- Ag3NbSe2Te2 in Fmm2: TM (remark: doubtful) directional harmonic mean hole mass ⟨1/m_h*⟩⁻¹ 0.551 m0
- In2Ga4Te5Se in Cm, no. 8: DFT (LDA) directional harmonic mean hole mass ⟨1/m_h*⟩⁻¹ 0.298 m0
- spinel ZnGa2O4 in Fd-3m, +0.8% uniaxial strain along [001]: PBEsol+U (remark: doubtful) directional harmonic mean hole mass ⟨1/m_h*⟩⁻¹ 1.703 m0
- Ga2STe2 in Imm2, no. 44: DFT-PBEsol directional harmonic mean hole mass ⟨1/m_h*⟩⁻¹ 0.357 m0
- NiAs-type MgTe in P63/mmc, +4.5% biaxial strain in the (0001) plane: TASK directional harmonic mean hole mass ⟨1/m_h*⟩⁻¹ 0.374 m0
- KSb in P21/c, no. 14: DFT-PBEsol directional harmonic mean hole mass ⟨1/m_h*⟩⁻¹ 1.340 m0
- SnZrO3 in Amm2, no. 38, (010)-plane biaxial strain: +1%, cell clamped out of plane: DFT-PBEsol directional harmonic mean hole mass ⟨1/m_h*⟩⁻¹ 0.563 m0, strain energy 1.906 meV/atom, mean biaxial stress (tension positive) 2.501 GPa
- CsRbCa2Bi2 in P4mm, no. 99: DFT-PBEsol (remark: doubtful) directional harmonic mean hole mass ⟨1/m_h*⟩⁻¹ 2.390 m0
- Y3Sc3Ta2O14 in C2, no. 5: DFT-PBEsol directional harmonic mean hole mass ⟨1/m_h*⟩⁻¹ 1.760 m0
- YScTl2Se4 in P2/m, no. 10: DFT (r2SCAN) directional harmonic mean hole mass ⟨1/m_h*⟩⁻¹ 0.267 m0, G_Hill 26.60 GPa, VRH-averaged elastic modulus E 66.77 GPa, Hill-averaged Poisson ratio 0.255, polycrystalline P-wave velocity 3.546 km s⁻¹
- CuMnO2 in P-1, -2% uniaxial strain along [100]: vdW-DF2 directional harmonic mean hole mass ⟨1/m_h*⟩⁻¹ 1.727 m0, maximum atom-resolved spin moment 3.457 μ_B [experiment: unstrained CuMnO2 (triclinic, magnetically ordered, P-1): ordered moment 3.05 μB (powder, for Mn, earlier neutron diffraction)]
- MgScInSiO6 in R3, on the lattice of MgAlInSiO6: mBJ (remark: doubtful) directional harmonic mean hole mass ⟨1/m_h*⟩⁻¹ 2.090 m0
- PbN3I in P21/m, no. 11: DFT (r2SCAN) (remark: doubtful) directional harmonic mean hole mass ⟨1/m_h*⟩⁻¹ 0.689 m0
- C6Cl4S4 in P21/c, no. 14, +2.4% [001] uniaxial strain, lateral dimensions fixed: rVV10 directional harmonic mean hole mass ⟨1/m_h*⟩⁻¹ 2.848 m0, strain energy 0.539 meV/atom, axial stress under uniaxial loading (tensile positive) 0.386 GPa
- NbVO5 in P4/nmm, no. 129: DFT-PBEsol (remark: doubtful) directional harmonic mean hole mass ⟨1/m_h*⟩⁻¹ 2.032 m0
- theta-Al2O3, sheared by +1.12% between the [100] and [010] axes: WC directional harmonic mean hole mass ⟨1/m_h*⟩⁻¹ 3.760 m0, strain energy 0.416 meV/atom, stress in shear 1.266 GPa
- ilmenite-type ZnSiO3 in R-3: SOGGA (remark: doubtful) directional harmonic mean hole mass ⟨1/m_h*⟩⁻¹ 2.288 m0
- K3Rb2AuO2Te in P-4m2, no. 115: TM (remark: doubtful) directional harmonic mean hole mass ⟨1/m_h*⟩⁻¹ 1.925 m0
- YHfTaO6 in P-31c, no. 163: vdW-DF-cx (remark: doubtful) directional harmonic mean hole mass ⟨1/m_h*⟩⁻¹ 1.525 m0
- B5AlN4P2 in R3, no. 146, (0001)-plane biaxial strain: +1%, cell clamped out of plane: DFT-PBEsol directional harmonic mean hole mass ⟨1/m_h*⟩⁻¹ 0.774 m0, strain energy 3.612 meV/atom, mean biaxial stress (tension positive) 6.537 GPa
- C7H5Br2NO2 in P-1, no. 2: rVV10 directional harmonic mean hole mass ⟨1/m_h*⟩⁻¹ 2.881 m0
- NaSrSb in P63/mmc, no. 194: hybrid DFT (HSE06) (remark: doubtful: the gap is so narrow that the bands may be inverted) directional harmonic mean hole mass ⟨1/m_h*⟩⁻¹ 0.120 m0
- Ag2SiS2Se in Imm2, no. 44: DFT-PBEsol directional harmonic mean hole mass ⟨1/m_h*⟩⁻¹ 1.167 m0
- AgNbWO6 in P-421m, no. 113: DFT-PBEsol (remark: doubtful) directional harmonic mean hole mass ⟨1/m_h*⟩⁻¹ 3.195 m0